Sr3PbTe4 in Pmmm; DFT-HSE06; calculated smallest direct gap: 2.206 eV
MgV2O6 in No. 12; DFT-PBEsol; lattice constant a: 9.890 Å; lattice constant b: 3.463 Å; lattice constant c: 6.994 Å; density: 3.112 g/cm³; mean distance to the nearest neighbour: 1.734 Å; β of the conventional cell: 98.13 °; vs experimental value: a = 9.28, b = 3.501, c = 6.731 Å (powder, X-ray diffraction, on the paper's own axes)
Sc2InGaN4 in R3m, +1.6% uniaxial strain along [0001]; PET-OMAD-S (machine-learned potential); energy relative to the unstrained cell: 2.867 meV/atom; uniaxial stress, positive in tension: 5.314 GPa
MgZnSn2Se3Te in No. 8; DFT-PBEsol (remark: doubtful); static permittivity: 43.7
Zn6SeSTe4 in No. 23; r2SCAN+rVV10; mean electron mass: 0.10 m_e
Nb2MoAu2 in I4/mmm; DFT-HSE06; calculated band gap: 0.00 eV
ScNiZn4 in No. 187; DFT-PBEsol; lowest optical phonon at the zone centre (negative if imaginary): 25.98 cm⁻¹; resistivity from phonons at 300 K (in the basal plane): 46.43 μΩ cm; resistivity from phonons at 300 K (along c): 24.48 μΩ cm; electron-phonon coupling constant λ: 0.626; electrons' mean free path at 300 K: 4.576 nm
CdInAlTe4 in No. 82, cell parameters taken from ZnInAlTe4; DFT-r2SCAN; lowest optical phonon at the zone centre (negative if imaginary): 50.68 cm⁻¹
ScMnAsO in No. 129, +1% equibiaxial strain in (001); CHGNet 0.3.0 (machine-learned potential) (remark: without LO-TO splitting); top optical phonon: 472 cm-1
WNi in No. 63; DFT-PBEsol; density of states within about 0.2 eV of the Fermi level: 0.741 states/eV per atom; Drude plasma energy (mean over directions): 5.613 eV; resistivity times mean free path, ρλ (mean over directions): 7.945 10⁻¹⁶ Ω m²
1T-PtS2 in No. 164, (10-10) biaxial strain, ε_∥ = +3%, ε_⊥ = 0; optB88-vdW; lowest optical phonon at the zone centre (negative if imaginary): 272.4 cm⁻¹
ScAlN2 in No. 26, -0.75% strain applied along the [010] axis; DD-r2SCANH; calculated smallest direct gap: 3.891 eV
La2Pd2PBiO2 in No. 99; mBEEF; density of states within about 0.2 eV of the Fermi level: 0.480 states/eV per atom
LiO2Cl in No. 63, P = 1 GPa; DFT (LDA) (remark: without LO-TO splitting); top optical phonon: 825 cm-1
Ba2GaAl in R3m, +4.5% biaxial strain in the (0001) plane, other dimensions held; SCAN; density of states within about 0.2 eV of the Fermi level: 0.585 states/eV per atom; mean Fermi velocity: 2.546 10⁵ m/s
Ag2GeS2Te in Cmc21; DFT (LDA) (remark: without LO-TO splitting); top optical phonon: 388 cm-1
Si6C4SnGe in No. 8; PET-MAD-S 1.6 (machine-learned potential); transverse speed of sound in a polycrystal: 4.306 km/s; elastic Debye temperature: 579.8 K
HfCu3Se3S in No. 160; PET-MAD-S 1.6 (machine-learned potential); bulk modulus: 32 GPa
Ca8N2P2TeSe in Amm2; r2SCAN0; calculated band gap: 2.50 eV
Lu2B2O4SeS in No. 8; DD-PBE0+SOC; calculated smallest direct gap: 5.026 eV
Y3InN in Pm-3m, +2.25% biaxial strain in the (001) plane; r2SCAN+SOC; volume: 23.0 Å³/atom
MgTiRuIr in No. 44; LAK; density of states within about 0.4 eV of the Fermi level: 0.624 states/eV per atom
Hg4CdS3Se2 in No. 107; DFT-r2SCAN; volume: 22.0 Å³/atom
InAlBAs3 in No. 156; DFT (LDA); density of states within about 0.2 eV of the Fermi level: 0.049 states/eV per atom; shear modulus (Hill average): 39.11 GPa; Young's modulus (Hill average): 100.2 GPa; elastic constant C11: 118.6 GPa; elastic constant C12: 46.87 GPa; elastic constant C13: 44.47 GPa
ThSiO4 in I41/amd; MS1; volume: 13.5 Å³/atom; vs experimental value: volume = 13.43 Å³/atom (diffraction)
CsZnTlCl4 in No. 107; PET-MAD-S 1.6 (machine-learned potential); volume: 29.9 Å³/atom
CaLaLuZn in No. 139; BEEF-vdW; density of states within about 0.2 eV of the Fermi level: 1.218 states/eV per atom
LaYAuPd in F-43m; DFT-r2SCAN; volume: 24.1 Å³/atom
Sc4Au4Cu3Ag in No. 107; PET-MAD-S 1.6 (machine-learned potential); bulk modulus: 109 GPa
In2GaNSb2 in No. 156; PET-OMat-S (machine-learned potential); shear modulus (Hill average): 16.76 GPa; Young's modulus (Hill average): 44.79 GPa; elastic constant C11: 63.91 GPa; elastic constant C12: 35.17 GPa; elastic constant C13: 30.47 GPa; elastic constant C33: 94.86 GPa
Rb2SrMgSb2 in P-4m2, on the lattice of Rb2CaMgSb2; DFT-r2SCAN; mean distance to the nearest neighbour: 3.312 Å; mean distance from the Sr site to its 4 nearest neighbours: 3.124 Å
Ba4Au2AsP in No. 10; DFT-PBEsol (remark: doubtful); mean electron mass: 0.24 m_e